Computed values

CsCl-type AgMg by SCAN -> single-crystal elastic constant C33 97.9 GPa, single-crystal elastic constant C44 57.4 GPa, single-crystal elastic constant C66 57.4 GPa; vs measured: C44 = 51.7 GPa (beta', single crystal, 77 K)
melilite-type Ca2MgO7Si2 by BEEF-vdW -> single-crystal elastic constant C33 146 GPa, single-crystal elastic constant C44 20.7 GPa, single-crystal elastic constant C66 60.7 GPa; vs measured: C33 = 151 GPa (295 K, piezoelectric resonance), C44 = 30 GPa (295 K, piezoelectric resonance), C66 = 54 GPa (295 K, piezoelectric resonance)
Al by GGA-PBE -> single-crystal elastic constant C33 113 GPa, single-crystal elastic constant C44 33.0 GPa, single-crystal elastic constant C66 33.0 GPa; vs measured: C44 = 28 GPa (fcc, single crystal, 300 K, literature measurements)
orthorhombic CoP by AM05 -> single-crystal elastic constant C33 364 GPa, single-crystal elastic constant C44 130 GPa, single-crystal elastic constant C66 136 GPa
buetschliite (C2CaK2O6) by revPBE+D3 -> single-crystal elastic constant C33 46.9 GPa, single-crystal elastic constant C44 11.8 GPa, single-crystal elastic constant C66 39.6 GPa
Ba2Cu3O7Y (Pmmm) by r2SCANh -> single-crystal elastic constant C33 162 GPa, single-crystal elastic constant C44 59.2 GPa, single-crystal elastic constant C66 100 GPa
hexagonal close-packed Zn by SCAN -> single-crystal elastic constant C33 60.6 GPa, single-crystal elastic constant C44 39.2 GPa, single-crystal elastic constant C66 84.3 GPa; vs measured: C33 = 63.47 GPa (single crystal, 295 K), C44 = 38.79 GPa (hcp, single crystal, 295 K, adiabatic), C66 = 67 GPa (hcp, single crystal)
rock salt PbS by BLYP -> single-crystal elastic constant C33 103 GPa, single-crystal elastic constant C44 20.8 GPa, single-crystal elastic constant C66 20.8 GPa; vs measured: C44 = 24.8 GPa (300 K)
HoO4V (I4_1/amd) by HSEsol -> single-crystal elastic constant C33 355 GPa, single-crystal elastic constant C44 52.5 GPa, single-crystal elastic constant C66 19.6 GPa; vs measured: C33 = 310.5 GPa, C44 = 48.5 GPa, C66 = 16.1 GPa
B2Bi2O7Zn (Pba2) by HSE06 hybrid DFT -> single-crystal elastic constant C33 176 GPa, single-crystal elastic constant C44 56.8 GPa, single-crystal elastic constant C66 49.5 GPa
rock salt SrTe (Fm-3m) by GGA-PBEsol -> single-crystal elastic constant C33 86.6 GPa, single-crystal elastic constant C44 14.9 GPa, single-crystal elastic constant C66 14.9 GPa
wurtzite-derived BeN2Si by revPBE -> single-crystal elastic constant C33 488 GPa, single-crystal elastic constant C44 152 GPa, single-crystal elastic constant C66 177 GPa